With PET-OMAD-S (machine-learned potential), we obtain for VNbMo2 (space group P2/m) a ΔHf of -0.06 eV atom⁻¹.
With RPBE, we obtain for a sheet of Ga2SeS (strained +0.5% along both in-plane axes) (remark: doubtful) a valence band maximum below the vacuum level of 5.94 eV.
Calculations on β-MoGe2 with GGA-PBEsol yield a V/N of 14.9 Å³ per atom. Experiment gives MoGe2 (Pnma) a volume of 15.65 Å³/atom (diffraction).
With PBE+D3(BJ), we obtain for NbWSe3Te (space group P3m1) ((0001) biaxial strain, ε = +0.75%) an out-of-plane strain normal to (0001) of -0.326 %.
With GGA-PBE, we obtain for PtNi3Si4 (space group Pm) ((001) biaxial strain, ε = +1%) a V/N of 13.2 Å³ per atom.
With HSE06@PBE, we obtain for HgZnS2 (space group P63mc) a calculated minimum direct band gap of 1.407 eV.
Calculations on WSeS (space group P-6m2) ((0001) biaxial strain, ε = +2.4%) with GFN1-xTB (tight binding) yield a V/N of 18.6 Å³ per atom.
With SevenNet-0 (machine-learned potential), we obtain for Sn3HfO8 (space group Cmmm) (remark: without LO-TO splitting) a highest Γ-point phonon frequency of 715 1/cm.
With GGA-PBE, we obtain for Ti8Si7Ge (space group Fmmm) a density of electronic states g(E) within roughly 0.4 eV on either side of the Fermi level of 0.596 states/eV per atom.
Calculations on Mo3InSe3 (space group P63/m) (+1.5% uniaxial strain parallel to [11-20]) with GGA-PBE yield a V/N of 23.2 Å³ per atom.
Calculations on SiGe (space group Pmna) with GGA-PBE yield a lattice parameter a of 3.971 Å, a unit-cell parameter b of 7.949 Å, a c lattice constant of 5.598 Å, a calculated density of 3.786 g/cm3, an average nearest-neighbor distance of 2.404 Å and a shortest Si–X distance (X any atom) of 2.376 Å.
Calculations on Ca6BiSiN2 (space group Fm-3m) with DFT-LDA yield a density of electronic states g(E) within roughly 0.2 eV on either side of the Fermi level of 0.536 states/eV per atom.
With GGA-PBEsol, we obtain for SnCdZn2O4 (space group Pm) a ΔHf of -1.24 eV atom⁻¹.
With rev-vdW-DF2, we obtain for WMo3Te8 (space group P-6m2) a V/N of 25.4 Å³ per atom.
Calculations on Ge2SnTiO6 (space group P4/mmm) with GGA-PBE yield a calculated energy gap of 1.55 eV.
With DFT-LDA, we obtain for CsPbClBr2 (space group P4/mmm) an electron effective mass m* of 0.22 mₑ.